Calculated properties

Within PBE0@PBE, the (11-20) surface of GaTaC2 (R3m) (5.2 Å film) is found to have a computed direct band gap of 2.145 eV. Within PBE, a (0001)-cut slab of CaMg2Sb2 (~8 Å thick) is found to have an electron affinity χ of 2.49 eV. Within PBE+D3(BJ), a sheet of W2S3Te (Pmn21) (2 layers) (remark: doubtful) is found to have an ionisation energy of 5.72 eV. Within PBE0@PBE, a (100)-oriented Ga5As4Sb surface (Imm2, no. 44) (6.1-Å-thick slab) is found to have a computed band gap of 1.31 eV. Within LDA, Sn3WO8 (Immm) (remark: doubtful: it includes the strain energy of another functional's geometry) is found to have a formation energy per atom of -2.06 eV/atom. The (010) surface of CsNC (Amm2) (11.5 Å film) was studied in PBEsol, where its ionisation energy equals 5.71 eV. Within PBEsol, a (11-20)-oriented In2Ga3PAs4 surface (R3m, no. 160) (4.1-Å-thick slab) is found to have a surface formation energy of 0.51 J/m2. a (001)-oriented Sc5N4P surface (I4/m, no. 87) (9.5-Å-thick slab) was studied in PBE (remark: doubtful), where its density of states N(E) averaged over approximately EF ± 0.2 eV equals 0.022 states/eV per atom. Within PBE0, AlInPAs (Pm, no. 6) (remark: doubtful: it includes the strain energy of another functional's geometry) is found to have a ΔH_mix relative to In2PAs (Pm) and Al2PAs (Pm) of 10.78 meV atom⁻¹. a (11-20)-oriented TaCu surface (R-3m, no. 166) (5.6-Å-thick slab) was studied in WC, where its E_vac − EF equals 3.41 eV. Within SevenNet-l3i5 (machine-learned potential), Ba2ZrTiO6 (P4/mmm, no. 123) is found to have a formation energy per atom of -3.15 eV/atom. a (11-20)-oriented PtCu2 surface (P-3m1, no. 164) (4.0-Å-thick slab) was studied in PBEsol, where its density of states N(E) averaged over approximately EF ± 0.2 eV equals 0.835 states/eV per atom. Within PBE, a (100)-oriented IrCoNiSi6 surface (I4mm, no. 107) (5.7-Å-thick slab) (remark: doubtful: it includes the strain energy of another functional's geometry) is found to have a surface formation energy of 1.53 J/m2. a (100)-oriented TaVP2 surface (Imm2, no. 44) (8.0-Å-thick slab) was studied in PBEsol, where its E_vac − EF equals 4.78 eV. YAlScGaN4 (Cm) was studied in r2SCAN, where its εs equals 22.0. Within PBE, a (11-20)-oriented Al3NPAs surface (P3m1, no. 156) (3.7-Å-thick slab) is found to have an electron affinity χ of 3.70 eV. a (11-20)-oriented Na3Cl2Br surface (P-6m2, no. 187) (6.0-Å-thick slab) was studied in PBEsol+D3, where its electron affinity χ equals 1.61 eV. A (110) film of TaC (about 10 Å thick) was studied in PBE, where its computed band gap equals 0.00 eV. Within r2SCAN, Pd3Ag (I4/mmm, no. 139) is found to have a density of states N(E) averaged over approximately EF ± 0.2 eV of 1.167 states/eV per atom and a mean magnitude of the group velocity on the Fermi surface of 2.752 10⁵ m/s. a (11-20)-oriented GaAl4Sb5 surface (R3m, no. 160) (6.5-Å-thick slab) was studied in PBE+D3(BJ), where its electron affinity χ equals 4.77 eV. Within GFN1-xTB (tight binding), GeC7 (P-43m, no. 215) is found to have a polycrystalline shear wave velocity of 7.846 km s⁻¹ and a Debye temperature ΘD from the average sound velocity of 1340 K. The (110) surface of RuNiAl3 (I4mm) (6.5 Å film) was studied in PBEsol, where its E_vac − EF equals 4.69 eV. Cadmium-site gallium (next to 1 S and 3 Se) in CdZnSSe (P3m1, no. 156) (site fraction 1/8) was studied in LDA (remark: doubtful: it includes the strain energy of another functional's geometry), where its energy of substitution equals 0.62 eV. a (11-20)-oriented NaBeAs surface (P63/mmc, no. 194) (7.6-Å-thick slab) was studied in PBEsol, where its ionisation energy equals 4.65 eV. a (010)-oriented Ta2NbC3 surface (Immm, no. 71) (4.4-Å-thick slab) was studied in PBEsol, where its E_vac − EF equals 3.42 eV. NbOSe (P63mc, no. 186) was studied in r2SCAN (remark: doubtful: it includes the strain energy of another functional's geometry), where its formation energy per atom equals -1.60 eV/atom. α-As2Te3 (C2/m) was studied in r2SCAN+D3(BJ), where its lattice parameter a equals 14.56 Å, its cell length b equals 4.019 Å, its cell length c equals 9.953 Å, its density ρ equals 6.099 g/cm3, its average nearest-neighbor distance equals 2.706 Å and its cell angle beta (conventional cell) equals 95.02 degrees. Experiment gives it a = 14.4 Å (300 K, on the paper's own axes) and a density of 6.25 g/cm³ (monoclinic). Within PBE+D3(BJ), neutral sulfur on the tin site in Janus SnSSe (biaxial ε∥ = +0.8% on (0001), 27 atoms/cell) is found to have a computed largest eigenvalue gap in the neighborhood of the Fermi level of 0.791 eV and a computed E_LUMO − E_HOMO of 0.791 eV. In experiments on SnSSe (alloy, P-3m1), the band gap is 1.59 eV (nanostructure, diffuse reflectance). Within PBE+D3(BJ), a two-dimensional crystal of BiAsSe2Te (R3m, no. 160) (N = 2 layers) is found to have a cleaving energy of 0.44 J/m2. TiGeO4 (Cmmm, no. 65) was studied in PBE, where its lattice parameter a equals 6.479 Å, its cell length b equals 6.506 Å, its cell length c equals 2.918 Å, its density ρ equals 4.982 g/cm3, its average nearest-neighbor distance equals 1.929 Å and its minimum interatomic distance equals 1.914 Å. Within rev-vdW-DF2, a two-dimensional crystal of 3R-molybdenum disulfide (R3m, no. 160) (1-layer) is found to have an electron affinity χ of 4.39 eV. As measured, MoS2 (P63/mmc) has an electron affinity of 4 eV. Within PBEsol, Ta5NbC2N (P1, no. 1) (remark: doubtful: it includes the strain energy of another functional's geometry) is found to have a formation energy per atom of -0.77 eV/atom.